Calculated properties

crystal, symmetry, case, theory, result, measured
CrSrBa3O6, "C2/c, No. 15", -, PBE+U, magnetic moment 0.18 μB per atom, -
Cu, "Im-3m, No. 229", -, EAM (force field), volume 11.8 Å³ per atom, Cu (Fm-3m): volume 11.58 Å³/atom (diffraction)
Ni2CoMn, "Pmmm, No. 47", -, MACE-MPA-0 (machine-learned potential), formation energy -0.02 eV per atom, -
CuTe2Cl, -, "atomically thin sheet, ε_biax = +3.6% in plane", DFT-PBE, ionization energy 5.35 eV, -